Calculated properties

Mo1 O6 W1 [P4mm], +0.75% biaxial strain in the (001) plane
functional: HSE06@PBE
theoretical smallest direct gap: 1.797 eV

Hf3 S8 Zr1, 2D sheet, on the lattice of ZrPb3S8
functional: HSE06
theoretical smallest direct gap: 2.467 eV

Mg3 S8 Zn5 [Pm], -1% biaxial strain in the (100) plane
functional: HSE06@PBE
theoretical smallest direct gap: 3.556 eV

Cd2SSe [R3m]
functional: r2SCAN
theoretical smallest direct gap: 1.123 eV

Pd1 S4 Zr1 [P2/m], -1.2% biaxial strain in the (100) plane
functional: B3LYP
theoretical smallest direct gap: 1.708 eV

Zr2PbSiO8 [I-4m2], +2.4% uniaxial strain along [001]
functional: PBE0@PBE
theoretical smallest direct gap: 4.553 eV

Ag1 Cl6 Cs2 Y1 [Fm-3m], +2% biaxial strain in the (001) plane
functional: LDA
theoretical smallest direct gap: 3.881 eV

sinoite (disilicon dinitride oxide)
functional: PBE
theoretical smallest direct gap: 4.931 eV

strontium zirconium trioxide [Pm-3m], on the lattice of SrTiO3
functional: HSE06
theoretical smallest direct gap: 5.286 eV

calcium carbodiimide [R-3m]
functional: HSE06@PBE
theoretical smallest direct gap: 5.591 eV

Hf2N2O [C2/c]
functional: PBEsol
theoretical smallest direct gap: 2.032 eV

2H-zinc monosulfide
functional: AM05
theoretical smallest direct gap: 2.269 eV
observed: band gap = 3.91 eV (2H, 2 K, gap at Gamma)

Ba1 Hf2 O6 Sr1 [P4/mmm], -3% biaxial strain in the (110) plane
functional: HSE06@PBE
theoretical smallest direct gap: 5.412 eV

In1 N2 Sc1 [R-3m], +3% uniaxial strain along [0001], other dimensions held
functional: GW (G₀W₀@PBE)
theoretical smallest direct gap: 2.629 eV

La1 O6 Rb1 Sn2 [I-42m]
functional: RPBE
theoretical smallest direct gap: 1.675 eV

perovskite cadmium metastannate
functional: PBEsol
theoretical smallest direct gap: 0.921 eV
observed: band gap = 3.0 eV (powder)

O6 Pb2 Sn1 Zr1 [P4mm]
functional: mBJ
theoretical smallest direct gap: 3.381 eV

Al8P7As [Pmm2], +2% uniaxial strain along [010]
functional: PBEsol
theoretical smallest direct gap: 1.237 eV

Al4 Ga1 Sb5 [Imm2], +1.5% biaxial strain in the (100) plane, other dimensions held
functional: HSE06@PBE
remark: doubtful: the k-mesh, or the interpolation on it, may be too coarse
theoretical smallest direct gap: 1.533 eV
observed: Al0.8Ga0.2Sb (alloy, F-43m): band gap = 1.49 eV (300 K, cast ingot, p-type 8.6e17 to 2.8e18 cm-3, optical)

Ba1 Hf1 O6 Sn1 Sr1 [Pmmm]
functional: HSE06
theoretical smallest direct gap: 4.865 eV

Mo2SeTe3 [P3m1]
functional: GW (G₀W₀@PBE)
remark: doubtful
theoretical smallest direct gap: 1.262 eV

β-quartz silicon(IV) oxide, +3% biaxial strain in the (11-20) plane
functional: TPSS
theoretical smallest direct gap: 6.006 eV
observed: unstrained SiO2 (P42/mnm): optical gap = 8.75 eV (single crystal, 290 K, optical absorption threshold)

Cd4 S5 Te1 Zn2 [P3m1], at 1 GPa
functional: PBE0+D4
theoretical smallest direct gap: 1.798 eV

Al2 Ga1 In1 O6 [P-6m2], on the lattice of Sc2InGaO6
functional: r²SCAN0
theoretical smallest direct gap: 4.223 eV

Al1 In1 N2 [P3m1]
functional: HSE06@PBE
theoretical smallest direct gap: 1.248 eV
observed: Al0.5In0.5N (alloy, wurtzite, P63mc): optical gap = 2.56 eV (film, sputtered on sapphire, degenerate n-type 10^20-10^21 cm-3, Burstein-Moss shifted)

As2SiO5 [Cmc21]
functional: mBJ
theoretical smallest direct gap: 4.652 eV

Sn2Pb2SeTe3 [Pm]
functional: HSE06@PBE
theoretical smallest direct gap: 0.756 eV

Mg1 O3 Zn2 [Cm]
functional: PBE0@PBE
theoretical smallest direct gap: 3.859 eV
observed: Mg1 O3 Zn2 (alloy, P63mc): band gap = 3.99 eV (film, optical transmission)

Mg2 N2 Sr1 [P-3m1], -3.6% biaxial strain in the (0001) plane
functional: PBE0
theoretical smallest direct gap: 3.523 eV

Ge1 O4 Si1 [C2], +0.75% biaxial strain in the (001) plane
functional: HSE06@PBE
theoretical smallest direct gap: 6.096 eV

Mo2 S1 Se2 Te1 [P3m1], +0.5% biaxial strain in the (0001) plane
functional: GW (G₀W₀@LDA)
remark: doubtful
theoretical smallest direct gap: 1.835 eV

Bi2 Ga1 Sb1 Te6, 2D sheet, on the lattice of Bi2InSbTe6
functional: HSE06
theoretical smallest direct gap: 1.211 eV